Task: estimate the LDA result for Co3 Mn1 (space group C2/m) (remark: doubtful: the run may have ended in a false, metastable or unconverged electronic or spin state).
Answer: net moment 0.00 μB per atom
When Co0.75Mn0.25 (alloy, Fm-3m) is measured, the saturation moment per atom is 0.5 μB (magnetisation).

Q: What does PET-OMat-S (machine-learned potential) give for SnGeSe2 (space group R-3m)?
A: The volume is 25.2 Å³ per atom.

Task: estimate the LDA result for cobalt monophosphide (space group Pnma).
Answer: density of states within about 0.2 eV of the Fermi level 0.516 states/eV per atom

Task: estimate the GGA-PBEsol result for brannerite cadmium metavanadate (+3% biaxial strain parallel to (010)).
Answer: volume 12.3 Å³ per atom
When unstrained CdV2O6 (C2/m) is measured, the volume is 12.01 Å³/atom (diffraction).

Q: What does GGA-PBEsol give for hafnium titanate (space group Pnc2) (-1.2% biaxial strain parallel to (001))?
A: The mean electron mass is 2.55 electron masses.

Task: estimate the GGA-PBEsol result for Cu3 Na1 S2 (space group C2/m) (remark: doubtful: the gap is so narrow that the bands may be inverted).
Answer: hole mass (harmonic mean over directions) 0.838 m_e

Q: What does PET-MAD-S 1.6 (machine-learned potential) give for Ba1 Ca1 Hf1 O6 Zr1 (space group Pmmm)?
A: The volume is 14.2 Å³ per atom.

Task: estimate the GGA-PBE result for zinc-blende SiSn.
Answer: computed smallest direct gap 0.388 eV

Task: estimate the GGA-PBE result for Al1 Ga1 N2 (space group P3m1) (ε_[1-100] = +2.4%, uniaxial).
Answer: energy relative to the unstrained cell 5.836 meV/atom and uniaxial stress, positive in tension 7.096 GPa

Q: What does LDA give for Nb1 O4 Ti1 (space group P4/mmm)?
A: The density of states within about 0.2 eV of the Fermi level is 0.705 states/eV per atom, the spin polarisation near the Fermi level is 66.54 % and the largest spin moment on one atom is 0.438 μB.

Task: estimate the GGA-PBE result for Cr1 Mo1 N2 (space group P-3m1) (-0.5% biaxial strain parallel to (10-10)) (remark: doubtful).
Answer: lattice constant c 5.371 Å, density 8.042 g/cm³, mean distance to the nearest neighbour 2.068 Å, shortest distance from N to its first shell of neighbours 2.037 Å, longest distance from N to its first shell of neighbours 2.164 Å and strain normal to the (10-10) plane 0.339 %

Q: What does MACE-MPA-0 (machine-learned potential) give for Ge3 N8 Si3 (space group Cc) (+1.5% biaxial strain parallel to (001))?
A: The energy relative to the unstrained cell is 5.933 meV/atom and the mean in-plane stress, positive in tension is 5.340 GPa.